- In2SeS [P4/mmm]: PBEsol volume 23.3 Å³/atom
- ScGeBiTe4 [R3m, #160]: r2SCAN+rVV10 volume 30.7 Å³/atom
- Y4BiSbS3 [P-6m2]: PBEsol volume 26.9 Å³/atom
- CdI2-type magnesium diiodide: PET-OMAD-S+D3(BJ) (machine-learned potential) volume 31.0 Å³/atom; vs measured: volume = 34.18 Å³/atom (150 K, diffraction)
- Zr4Nb2C3N3 [Pm, #6]: PBE volume 12.2 Å³/atom
- Fe2CoAu [Pmmm, #47]: PET-OMat-S (machine-learned potential) volume 13.2 Å³/atom
- ordered Hf0.75Zr0.25N [R-3m, #166]: PET-OMat-S (machine-learned potential) volume 11.8 Å³/atom
- ordered Ga1.5Al0.5NP [Cmm2, #35]: PET-OMat-S (machine-learned potential) volume 15.7 Å³/atom
- CaCu5 [P6/mmm, #191]: PBEsol volume 14.5 Å³/atom
- low cristobalite (silicon dioxide): r2SCAN volume 14.3 Å³/atom; vs measured: volume = 14.11 Å³/atom (10 K, diffraction)
- CaHfO2F2 [R3m]: SevenNet-0+D3(BJ) (machine-learned potential) volume 12.2 Å³/atom
- TiGeSi2N4O2 [P1, #1]: PBEsol volume 13.4 Å³/atom
- FeBC [P6_3mc, #186]: PET-OMat-S (machine-learned potential) volume 7.8 Å³/atom
- ReMoSbS2 [Pm, #6]: MACE-MPA-0 (machine-learned potential) volume 18.8 Å³/atom
- ordered Hf0.5Zr0.5O2 [P2_1/m, #11]: CHGNet 0.3.0+D3(BJ) (machine-learned potential) volume 11.3 Å³/atom
- HfCl4 (hafnium(IV) chloride) [P2/c, #13]: LDA volume 24.3 Å³/atom; vs measured: volume = 27.35 Å³/atom (diffraction)